Computed values

We ran LDA on 4H hexagonal silver (+1.2% uniaxial strain parallel to [11-20]) and found that its volume is 16 Å³/atom. Experimentally, unstrained Ag (P63/mmc) has a volume of 18.04 Å³/atom (diffraction).
We ran HSE06 on ordered ZnS₀.₅Se₀.₅ (space group P-4m2) and found that its calculated lowest direct bandgap is 2.786 eV.
We ran HSE06 on BaNbBiO₆ (space group P312) and found that its calculated band gap is 2.9 eV.
We ran DSH on t-zirconia and found that its calculated band gap is 6.7 eV. When ZrO2 (P42/nmc) is measured, the band gap is 5.8 eV (tetragonal).
We ran TASK on HBr phase III (space group Cmc21) (at 1 GPa) and found that its calculated lowest direct bandgap is 6.860 eV.
We ran HSE06 on ordered Mg₀.₅Zn₀.₅GeAs₂ (space group I-4) and found that its calculated band gap is 1.2 eV.
When NiSnF6 (space group R-3) (-2% uniaxial strain along [0001]) is calculated with LDA, the largest on-site spin moment is 1.676 Bohr magnetons, the energy difference ΔE with respect to the unstrained lattice is 0.943 meV per atom and the longitudinal stress in uniaxial tension (+) or compression (−) is -1.227 GPa.
When Sc3GeSe2 (space group Immm) (-3% uniaxial strain along [100]) is calculated with r2SCAN, the lattice parameter along the a axis is 3.761 Å, the cell parameter along the b axis is 5.478 Å, the lattice parameter c is 11.85 Å, the ρ_calc is 4.972 g/cm3, the average nearest-neighbor distance is 2.697 Å and the d_min(Se–first shell) is 2.742 Å.
When RbP₃ (space group I4/mcm) is calculated with r²SCAN+D3(BJ)-ATM (remark: without LO-TO splitting), the highest-frequency Γ mode without LO–TO splitting is 824 cm^-1.
We ran PBEsol on Ba₂ZnCuP₂ (space group P-6m2) and found that its ΔHf is -0.8 eV atom⁻¹.
When orthorhombic NiGe (space group Pnma) (-3% biaxial strain in the (001) plane, other dimensions held) is calculated with LAK, the density of states N(E) averaged over approximately EF ± 0.2 eV is 0.289 states/eV per atom.
When spinel magnesium orthogermanate (at 9 GPa) is calculated with PBEsol, the lattice parameter along the a axis is 8.131 Å, the ρ_calc is 4.578 g/cm3, the average nearest-neighbor distance is 1.843 Å, the d_min(Mg–first shell) is 2.027 Å, the distance from Mg to its farthest first-shell neighbor is 2.027 Å and the (V − V0)/V0 is -4.647 %. As measured, Mg2GeO4 (spinel, Fd-3m) at ambient pressure has a = 8.255 Å and a density of 4.389 g/cm³ (single crystal, 298 K).